Computed values

Within r2SCAN meta-GGA, Lu2AlSi2 (space group Immm, no. 71) is found to have an enthalpy of formation of -0.73 eV/atom.
TaAlB4 (space group P6/mmm, no. 191) was studied in r2SCAN meta-GGA, where its signed spin polarisation of the current (majority +, minority −) equals 0.0 %, its lowest Drude plasma frequency in any crystal direction equals 4.29 eV, its highest Drude plasma frequency along any direction equals 5.20 eV, its resistivity scaling figure of merit ρ0 × λ equals 18.0 10⁻¹⁶ Ω m², its resistivity × electron MFP, best axis equals 16.4 10⁻¹⁶ Ω m² and its product of bulk resistivity and mean free path along the least favourable axis equals 22.7 10⁻¹⁶ Ω m².
K2AlNbO5 (space group P63/mmc, no. 194) was studied in r2SCAN meta-GGA, where its enthalpy of formation equals -2.77 eV/atom.
GaTeCl (space group Pnnm, no. 58) was studied in r2SCAN meta-GGA, where its electron effective mass for density of states calculations equals 1.428 m_e, its effective electron mass mn* in the direction of lowest mass equals 0.20 m_e, its electron effective mass in the heaviest direction equals 4.203 m_e, its energy of the next band above the CBM at the same k-point, relative to the CBM equals 0.12 eV, its hole DOS mass equals 0.845 m_e and its smallest principal effective mass of holes equals 0.207 m_e.
CdSiP2 chalcopyrite was studied in G0W0@r²SCAN (with r²SCAN's spin-orbit coupling added), where its smallest direct bandgap in single-shot GW (G₀W₀) with spin–orbit effects equals 2.17 eV and its calculated minimum direct gap minus fundamental gap from G0W0 with spin-orbit coupling equals 0.00 eV.
KSbP2Se6 (space group P21, no. 4) was studied in r²SCAN, of the electrons alone, at long wavelengths, where its optical birefringence equals 0.388 and its refractive index equals 2.731.
BaPb2S3 (space group Pmmn, no. 59) was studied in r²SCAN+rVV10, where its density ρ equals 6.28 g cm⁻³, its decomposition energy (negative if stable) equals 9 meV per atom and its cohesive energy (E_coh) equals 4.20 eV/atom.
LiMnSb (space group P4/nmm, no. 129) was studied in r2SCAN meta-GGA, where its hole effective mass in the heaviest direction equals 1.63 m_e, its energy separation to the next band at the valence band maximum equals 0.00 eV, its closest approach in energy of the next band to the lowest conduction band in the vicinity of the CBM equals 0.00 eV and its closest approach in energy of the top valence band to the next lower band around the VBM equals 0.00 eV.
NaBe2As2 (space group P-3m1, no. 164) was studied in r²SCAN+rVV10, where its cell volume per atom equals 17.1 A^3/atom.
Within PBE linear response, Fe3Si (space group Pm-3m) (transition: Curie) is found to have a Curie-Weiss temperature from linear response of 1308 K and a magnon band width W_mag (linear-response method) of 572 meV.
In experiments on GeO2 (P42/mnm), the band gap is 4.68 eV (rutile, 10 K, optical absorption). Within G0W0@r²SCAN, rutile GeO2 (start: r²SCAN) is found to have a minimum direct band gap Eg (G0W0 on r2SCAN) of 4.41 eV and a difference between the direct and fundamental band gaps (G0W0 from r2SCAN) of 0.00 eV.
Cs2Cu3Se3 (space group Cm, no. 8) was studied in r²SCAN+rVV10, where its enthalpy of formation equals -0.68 eV/atom.